Calculated properties

We ran DFT (r2SCAN) on Ti<sub>4</sub>C<sub>3</sub>Si MAX phase and found that its volumetric mass density is 4.592 g/cc, its average nearest-neighbor distance is 2.182 Å, its cell length a is 3.072 Å, its lattice constant c is 22.61 Å and its average distance from the Ti site to its first coordination shell is 2.147 Å. In the lab, it shows a density of 4.59 g/cm³ (theoretical density from lattice parameters) and a = 3.07, c = 22.6 Å.
When Bi<sub>4</sub>Mg<sub>4</sub>YbEu (No. 12) is calculated with DFT-PBEsol, the volumetric mass density is 7.095 g/cc, the average nearest-neighbor distance is 2.976 Å, the cell length a is 17.22 Å, the b lattice parameter is 4.742 Å, the lattice constant c is 8.198 Å and the β (conventional cell) is 118.4 degrees.
When WO3 (Pm-3m) is calculated with DFT-PBEsol, the volumetric mass density is 6.970 g/cc, the average nearest-neighbor distance is 1.904 Å, the cell length a is 3.808 Å and the d<sub>min</sub>(W–any atom) is 1.904 Å. Experiment gives WO3 (Pm-3m) a = 3.772 Å (powder). Experiment gives WO3 (P21/c) a density of 7.16 g/cm³.
When Ge<sub>2</sub>HfZrO<sub>6</sub> (No. 123) is calculated with DFT-PBEsol, the volumetric mass density is 6.284 g/cc, the average nearest-neighbor distance is 2.200 Å, the cell length a is 5.759 Å, the lattice constant c is 4.072 Å and the average Ge-site bond length (12 nearest neighbors) is 2.879 Å.
When Fe<sub>2</sub>As (No. 129) is calculated with DFT (LDA), the volumetric mass density is 8.751 g/cc, the average nearest-neighbor distance is 2.313 Å, the cell length a is 3.517 Å, the lattice constant c is 5.726 Å and the average distance from the Fe site to its first coordination shell is 2.489 Å. Experiment gives it a = 3.634, c = 5.985 Å (Cu2Sb type).
When VTiZrN<sub>3</sub> (No. 156) is calculated with DFT-PBEsol, the volumetric mass density is 6.521 g/cc, the average nearest-neighbor distance is 2.121 Å, the cell length a is 3.042 Å, the lattice constant c is 7.372 Å and the average V-site bond length (6 nearest neighbors) is 2.093 Å.
We ran rev-vdW-DF2 on MnCl<sub>2</sub> (No. 164) (remark: not the ground state) and found that its volumetric mass density is 3.119 g/cc, its average nearest-neighbor distance is 2.530 Å, its cell length a is 3.660 Å, its lattice constant c is 5.773 Å and its average Mn-site bond length (6 nearest neighbors) is 2.530 Å. As measured, MnCl2 (scacchite, R-3m) has a density of 2.977 g/cm³ (298 K, specific gravity).
We ran DFT-PBE on Nb (No. 225) and found that its volumetric mass density is 8.255 g/cc, its average nearest-neighbor distance is 2.979 Å, its cell length a is 4.212 Å and its d<sub>min</sub>(Nb–any atom) is 2.979 Å. Experimentally, Nb (Im-3m) has a density of 8.57 g/cm³ (at STP).
We ran DFT-PBEsol on Au4NF (P-43m) (at 5 GPa) and found that its volumetric mass density is 12.86 g/cc, its maximum distance from Au to its first-shell neighbors is 2.135 Å and its volume strain ε<sub>V</sub> is -4.726 %.
We ran DFT (r2SCAN) on Hg<sub>2</sub>Cd<sub>4</sub>S<sub>3</sub>Se<sub>3</sub> (No. 164) and found that its volumetric mass density is 7.450 g/cc, its average nearest-neighbor distance is 2.777 Å, its cell length a is 3.960 Å, its lattice constant c is 19.43 Å and its average Hg-site bond length (6 nearest neighbors) is 2.791 Å.
We ran DFT-PBE on Sn<sub>3</sub>Nb<sub>5</sub> (No. 140) and found that its volumetric mass density is 8.631 g/cc, its average nearest-neighbor distance is 2.827 Å, its cell length a is 7.117 Å, its lattice constant c is 12.47 Å and its average distance from the Sn site to its first coordination shell is 2.899 Å.
We ran DFT-PBEsol on Fe2SnSi (P-6m2) and found that its volumetric mass density is 7.148 g/cc, its average nearest-neighbor distance is 2.470 Å, its cell length a is 4.909 Å, its lattice constant c is 8.632 Å and its average Si-site bond length (6 nearest neighbors) is 2.465 Å.
When beta-pyrochlore W<sub>2</sub>CsO<sub>6</sub> (-1.5% (001) biaxial strain) is calculated with DFT-PBEsol, the volumetric mass density is 7.296 g/cc, the average nearest-neighbor distance is 2.063 Å, the shortest center-to-vertex distance in the O coordination polyhedron is 1.914 Å, the maximum distance from O to its first-shell neighbors is 1.929 Å and the out-of-plane strain normal to (001) is 1.060 %.
We ran DFT-PBE on CsPbF3 (Amm2) and found that its volumetric mass density is 5.688 g/cc, its average nearest-neighbor distance is 2.601 Å, its cell length a is 4.930 Å, its b lattice parameter is 9.699 Å, its lattice constant c is 9.699 Å and its d<sub>min</sub>(Pb–any atom) is 2.459 Å. When CsPbF3 (Pm-3m) is measured, the density is 6 g/cm³.
When WMoO<sub>5</sub> (No. 38) is calculated with DFT-PBEsol, the volumetric mass density is 6.522 g/cc, the average nearest-neighbor distance is 1.897 Å, the cell length a is 3.788 Å, the b lattice parameter is 3.723 Å, the lattice constant c is 12.99 Å and the average distance from the Mo site to its first coordination shell is 1.888 Å.
When Na2Mn2PAs (P4mm) (spins alternating (001) planes) is calculated with DFT-PBEsol, the volumetric mass density is 4.309 g/cc and the average nearest-neighbor distance is 2.502 Å.